Calculated properties

CoPd₂Ni₅(001) slab in Immm, #71, 15.0 Å thick layer; GGA-PBEsol; E_surf 2.40 J m-2
MgAg3In3 in R-3; r²SCAN+SOC; DOS within ~0.4 eV of EF 0.256 states/eV per atom
Hf₆HgPb₂ in P6̄2m, #189; r2SCAN meta-GGA; DOS within ~0.4 eV of EF 0.647 states/eV per atom
rock salt SrO in Fm3̄m, #225, substitutional As impurity at the O site, substitution level 1/16; r2SCAN meta-GGA (remark: doubtful); total spin magnetic moment of the cell 0.998 Bohr magnetons
LaZnF₅ in C2/c, #15; N12-SX; calculated largest gap near EF 7.290 eV; calculated energy gap between occupied and unoccupied states 7.290 eV
Sn5Te6 in C2/m, (110) surface, 12.4 Å film; v2-sregTM; E_vac − EF 4.69 eV
AgSn₅ in Fmmm, #69, substitutional Cu impurity at the Ag site, substitution level 1/4; r2SCAN meta-GGA; substitution energy E_sub -0.03 eV
V₆RhNi in Pm3̄, #200; GGA-PBEsol; atomic volume 12.7 Å³ per atom
SrAuZn2Sn in I4mm, neutral Sr vacancy, 25-atom cell, from the pure elements; HSE06 hybrid DFT (remark: doubtful: it includes the strain energy of another functional's geometry); defect formation energy 3.31 eV
Rh₂PtCuAl₈ in C222, #21, substitutional Co impurity at the Cu site, substitution level 1/4; r²SCAN+rVV10 (remark: doubtful: the cells may differ in a second way, such as a distortion that only some of them made, so their differences needn't come from the stated change); DOS within ~0.4 eV of EF 0.344 states/eV per atom
WTiMo2S8 in Imm2, neutral W-on-Mo antisite, 24-atom cell, from the pure elements; r²SCAN+D3(BJ); defect formation energy 0.18 eV
NbPdCu₄ in F4̄3m, #216, neutral missing Cu atom, 24 atoms per supercell, pure elements as reference; PET-MAD-S 1.6 (machine-learned potential); defect formation energy 1.18 eV
HfMnIrRh(110) slab in F4̄3m, #216, 8.9 Å thick layer; HISS; net spin moment 1.24 Bohr magnetons per atom
Ba₄MgIn in P4/mmm, #123; SevenNet-l3i5 (machine-learned potential); formation energy -0.23 eV atom⁻¹
MgGa(010) slab in Cmcm, #63, 9.8 Å thick layer; GGA-PBEsol; E_vac − EF 3.70 eV
TaRuGe in P6̄m2, #187; r2SCAN meta-GGA; a-axis lattice constant 4.270 Å; lattice parameter c 2.905 Å
Ta₄W₃Mo₄(110) slab in C2/m, #12, 8.9 Å thick layer; HSE06 hybrid DFT; E_vac − EF 4.56 eV
TiCoNiAl in F4̄3m, #216; MS-B86bl; DOS within ~0.4 eV of EF 0.863 states/eV per atom
Ba2LaPd4Sn3 in P-4m2, neutral Sn interstitial, 30-atom cell; r2SCAN meta-GGA; DOS within ~0.4 eV of EF 0.542 states/eV per atom
Zr₆RuSe₂ in P6̄2m, #189; HSE12s; single-crystal elastic constant C33 196.4 GPa; single-crystal elastic constant C44 85.19 GPa; maximum zone-centre vibrational frequency of the computational cell 240.7 cm^-1; Poisson's ratio from the Hill-averaged bulk and shear moduli 0.281; polycrystalline longitudinal sound velocity 5.410 km/s; transverse sound velocity vt of the polycrystalline aggregate 2.986 km/s
L10 NiPt in P4/mmm, #123; vdW-DF-cx+SOC (remark: doubtful: the run may have ended in a false, metastable or unconverged electronic or spin state); maximum local spin moment 0.564 Bohr magnetons; vs experiment: Ni0.5Pt0.5 (alloy, Fm-3m): ordered moment 0.28 μB (for Ni, magnetic diffuse neutron scattering)
Au₃Ge₂ in P1̄, #2; vdW-DF3-opt2; DOS within ~0.2 eV of EF 0.346 states/eV per atom
Cd₂HgZnS₄ in Pmm2, #25, neutral Zn-on-Cd antisite, 32 atoms per supercell, pure elements as reference; DFT-LDA (remark: doubtful: it includes the strain energy of another functional's geometry); defect formation energy -0.25 eV
Pd₄Ag₅(001) slab in I4/mmm, #139, 4.0 Å thick layer; r2SCAN meta-GGA (remark: doubtful); DOS within ~0.2 eV of EF 0.522 states/eV per atom